monoclinic ScAlSi2O7 (C2), -0.75% biaxial strain in the (100) plane
functional: PBE
theoretical minimum direct energy gap: 4.602 eV

Ge2Si3O10 (C2)
functional: HSE06@PBE
theoretical minimum direct energy gap: 6.603 eV

monoclinic Cd5HgSTe5 (Cm)
functional: PBEsol
theoretical minimum direct energy gap: 0.280 eV

chalcopyrite silver thiogallate (I-42d), -1% biaxial strain in the (001) plane
functional: HSE06@PBE
theoretical minimum direct energy gap: 2.137 eV
lab value: unstrained AgGaS2 (I-42d): band gap 2.73 eV (direct)

monoclinic Y2HfGeO7 (Cm)
functional: mBJ
theoretical minimum direct energy gap: 6.720 eV

spinel MgGa2O4 (Fd-3m), +3% biaxial strain in the (001) plane
functional: PBE0@PBE
theoretical minimum direct energy gap: 5.728 eV

tetragonal HfTiO4 (hafnium titanate) (P4/mmm)
functional: GW (G₀W₀@PBE)
theoretical minimum direct energy gap: 2.748 eV

tetragonal SrMg2N2 (P4mm), -1.5% uniaxial strain along [100]
functional: B3LYP
theoretical minimum direct energy gap: 2.897 eV

rhombohedral HfGeO4 (hafnium germanate) (R-3m)
functional: PBEsol
theoretical minimum direct energy gap: 2.129 eV

spinel ZnSc2S4
functional: HSE06
theoretical minimum direct energy gap: 1.515 eV
lab value: band gap 2.1 eV (powder, 300 K, optical)

cubic TiSiO4 (titanium orthosilicate) (F-43m), on the lattice of ZrSiO4
functional: GW (G₀W₀@LDA)
theoretical minimum direct energy gap: 6.370 eV

SiO2 (Cc), -4.5% uniaxial strain along [100], other dimensions held
functional: HSE06@PBE
theoretical minimum direct energy gap: 7.499 eV
lab value: unstrained SiO2 (P42/mnm): optical gap 8.75 eV (single crystal, 290 K, optical absorption threshold)

AsP, two-dimensional (2D) nanosheet
functional: r²SCAN
theoretical minimum direct energy gap: 0.925 eV

InAlP2 (P-4m2), +2.4% uniaxial strain along [001]
functional: LDA
theoretical minimum direct energy gap: 1.629 eV
lab value: Al0.5In0.5P (alloy, F-43m): smallest direct gap 2.61 eV (film, 6e+17 carriers per cm³, p-type cladding layer in laser structure, photoreflectance)

tetragonal Ba3HfTi2O9 (P4/mmm), +6.75% shear strain between [100] and [001]
functional: PBE+U
theoretical minimum direct energy gap: 1.962 eV

GaB3N2P2 (R3m)
functional: vdW-DF-C09
theoretical minimum direct energy gap: 1.106 eV